PBEsol run on O11SrTa4 (space group P6322, #182), Bi-for-Ta substitution (site 1 of 2), 1 out of 8 finished: energy of substitution = 7.68 eV
LDA run on AsCuZr4 (space group P4/mcc, #124), (101)-oriented surface, thickness t = 4.1 Å finished: work function = 3.52 eV
HSE06 run on N2OTaY (space group Pmc21, #26) finished: computed widest gap in the density of states around EF = 2.401 eV, computed highest occupied to lowest unoccupied eigenvalue gap = 2.401 eV [observed: N2OTaY (alloy, Pnma): band gap 2.1 eV (diffuse reflectance)]
rVV10 run on CS2V2 (space group P-3m1, #164), two-dimensional crystal, 3 layers thick finished: cleaving energy = 0.48 J/m^2
r²SCAN run on defect chalcopyrite Al2CdS4 (space group I-4, #82), Si-for-Al substitution (site 2 of 2), 1 out of 10 finished: energy of substitution = 3.47 eV
r²SCAN run on CsO4OsRb (space group I-4, #82), Ba-for-Rb substitution, 1 out of 4 finished: cell parameter a = 6.624 Å, unit-cell parameter c = 8.314 Å, average distance from the dopant site to its 4 nearest neighbors = 2.590 Å, relative change in mean atomic volume = -3.079 %
r²SCAN run on MoPdTa2 (space group P4/mmm, #123), (110)-oriented surface, thickness t = 4.6 Å finished: nearest-neighbor distance averaged over all atoms = 2.582 Å, slab thickness between the outermost nuclei = 2.096 Å, shortest interatomic contact = 2.550 Å
HSE06 run on Cs2Pt2NiSe4 (space group Fmmm), neutral Ni vacancy, 36-atom cell finished: computed widest gap in the density of states around EF = 1.127 eV, computed highest occupied to lowest unoccupied eigenvalue gap = 0.501 eV, net spin magnetic moment per cell = 2 Bohr magnetons, highest spin magnetic moment among all atomic sites = 0.265 Bohr magnetons